Computed values

DFT (r2SCAN) predicts that Nb4Au3 in P6/mmm has a volume of 18 Å³ per atom.
PET-OMat-S+D3(BJ) (machine-learned potential) predicts that titanite-type CaSi₂O₅ has a volume of 10 Å³ per atom. Experiment gives it a volume of 10.00 Å³/atom (diffraction).
DFT (r2SCAN) gives NiPtHf₂Si₄ in Pm (biaxially strained by -1.5% in the (001) plane) a volume of 15 Å³ per atom.
hybrid DFT (HSE06) predicts that BaLaNiSbO6 in Cm (at 4 GPa) has a volume of 13 Å³ per atom.